Simulation summary

Within HSEsol, Ca3Ga3TaSi2O14 (catangasite) in P321, trigonal is found to have a calculated minimum direct energy gap of 6.02 eV.

Within LC-ωPBE, BiTeI (bismuth telluride iodide) in P3m1, trigonal (on the r2SCAN+rVV10 structure) is found to have a calculated minimum direct energy gap of 5.51 eV. When BiTeI (P-3m1) is measured, the band gap is 0.38 eV.

chalcostibite CuSbS2 in Pnma (on the r2SCAN+rVV10 structure) was studied in PBEsol-1/2, where its calculated minimum direct energy gap equals 1.79 eV. When CuSbS2 (Pnma) is measured, the smallest direct gap is 1.45 eV (powder, diffuse reflectance).

minium (lead(II,IV) oxide) (on the r2SCAN structure) was studied in CAM-B3LYP, where its calculated minimum direct energy gap equals 4.82 eV.

Within vdW-DF3-opt2, rutile manganese difluoride in P4_2/mnm, tetragonal is found to have a calculated minimum direct energy gap of 2.17 eV. When it is measured, the band gap is 9.0 eV (rutile).

Within LC-ωPBE, monoclinic zinc tungstate (on the r2SCAN structure) is found to have a calculated minimum direct energy gap of 9.81 eV.

Ba2V2Te2O11 in P2_1/m, monoclinic was studied in DFT (LDA), where its calculated minimum direct energy gap equals 3.17 eV.

chalcopyrite silver indium telluride (on the r2SCAN+rVV10 structure) was studied in r²SCANh, where its calculated minimum direct energy gap equals 1.07 eV. In the lab, AgInTe2 (I-42d) shows a smallest direct gap of 1.12 eV (300 K, absorption).

Within B3LYP, LiMgVO4 in Cmcm is found to have a calculated minimum direct energy gap of 5.56 eV. Measurements on it find a band gap of 3.43 eV (powder, UV-Vis diffuse reflectance).

Within DD-RSH-CAM with spin-orbit coupling, yellow-phase cesium tin triiodide (on the r2SCAN+rVV10 structure) is found to have a calculated minimum direct energy gap of 3.18 eV.

Within CAM-B3LYP, seligmannite PbCuAsS3 (on the r2SCAN structure) is found to have a calculated minimum direct energy gap of 4.24 eV. Experimentally, PbCuAsS3 (Pmn21) has a band gap of 1.31 eV (orthorhombic).

Within DFT (PBEsol), ZnSeO3 (zinc selenite) in Pbca, orthorhombic is found to have a calculated minimum direct energy gap of 4.10 eV.

RuIn3 in P4_2/mnm, tetragonal was studied in HSEsol, where its calculated minimum direct energy gap equals 1.07 eV.

Within DD-r²SCANH with spin-orbit coupling, chalcopyrite copper gallium selenide (on the r2SCAN structure) is found to have a calculated minimum direct energy gap of 1.20 eV. As measured, it has a band gap of 1.66 eV (bulk sample grown by CVD).

LuCd4O(BO3)3 in Cm, monoclinic (on the r2SCAN structure) was studied in G0W0 from r²SCAN, plus r²SCAN's shift by spin-orbit coupling, where its calculated minimum direct energy gap equals 4.46 eV.

Within vdW-DF3-opt2, Cs5P5Se12 in P-4, tetragonal is found to have a calculated minimum direct energy gap of 1.35 eV. Experiment gives Cs5P5Se12 (P-4) an optical gap of 2.17 eV (approximate, absorption edge).

Within rev-vdW-DF2, B1 rubidium chloride is found to have a calculated minimum direct energy gap of 4.79 eV. In experiments on it, the band gap is 8.2 eV (rocksalt, 80 K, direct, Γ15(3/2)-Γ1 interband threshold, optical absorption).

Within BLYP, Ag5SbS4 in Cmc2_1, orthorhombic (remark: it relaxed far from the starting structure) is found to have a calculated minimum direct energy gap of 0.88 eV. Experiment gives Ag5SbS4 (Cmc21) a band gap of 1.6 eV (stephanite).

Within r²SCANh, Ba2BiFeS5 in Pnma, orthorhombic is found to have a calculated minimum direct energy gap of 2.21 eV. As measured, Ba2BiFeS5 (Pnma) has a band gap of 1.28 eV (orthorhombic Pnma, powder, UV-vis-NIR absorption).

Within LAK, CsDyCdSe3 in Cmcm, orthorhombic (on the r2SCAN+rVV10 structure) (remark: 4f levels left out) is found to have a calculated minimum direct energy gap of 2.94 eV. In experiments on it, the band gap is 2.57 eV (single crystal, (010) face).

Within G0W0 from PBE, CsHoZnTe3 in Cmcm, orthorhombic (on the r2SCAN+rVV10 structure) (remark: 4f levels left out) is found to have a calculated minimum direct energy gap of 2.49 eV. In experiments on CsHoZnTe3 (Cmcm), the band gap is 2.12 eV (orthorhombic, approximate).

Within BLYP, perite PbBiO2Cl is found to have a calculated minimum direct energy gap of 2.36 eV. When it is measured, the optical gap is 2.45 eV (at an unstated temperature, by diffuse reflectance, on a powder).

Cs2Hg3I8 in Cm, monoclinic (on the r2SCAN+rVV10 structure) was studied in HSE06 with spin-orbit coupling, where its calculated minimum direct energy gap equals 2.31 eV.

tetragonal iron(II) telluride in P4/nmm, tetragonal was studied in r²SCAN0, where its calculated minimum direct energy gap equals 3.53 eV.

cubic zirconium dioxide in Fm-3m, cubic was studied in revPBE, where its calculated minimum direct energy gap equals 3.75 eV. As measured, ZrO2 (monoclinic, P21/c) has a smallest direct gap of 5.3 eV (electron energy loss spectroscopy).

Within HISS, Tl6SeI4 (thallium selenoiodide) in P4/mnc, tetragonal (on the r2SCAN+rVV10 structure) is found to have a calculated minimum direct energy gap of 2.03 eV. When it is measured, the optical gap is 1.86 eV (at an unstated temperature).

Within QSGW with the vertex, defect chalcopyrite zinc gallium selenide (on the r2SCAN structure) is found to have a calculated minimum direct energy gap of 3.07 eV. Experimentally, it has a band gap of 2.2 eV (defect chalcopyrite, 298 K, approximate).

InI in Cmcm was studied in revTPSS, where its calculated minimum direct energy gap equals 1.15 eV.

Within PBE0, orthorhombic potassium thioantimonate is found to have a calculated minimum direct energy gap of 4.16 eV.

Within CAM-B3LYP, rocksalt barium telluride in Fm-3m, cubic (on the r2SCAN+rVV10 structure) is found to have a calculated minimum direct energy gap of 5.42 eV.

Within G0W0 from PBE, zinc-blende InP in F-43m (on the r2SCAN+rVV10 structure) is found to have a calculated minimum direct energy gap of 1.21 eV. In the lab, it shows a band gap of 1.35 eV (300 K).

Within LAK, pyrite-type nickel diselenide in Pa-3, cubic is found to have a calculated minimum direct energy gap of 1.23 eV.